C4H6N6O6 (P-1): theory against experiment

### Volume
| source | value | notes |
|---|---|---|
| lab | 10.19 Å³/atom | 296 K, diffraction |
| r²SCAN+rVV10 | 9.14 Å³/atom | calculated |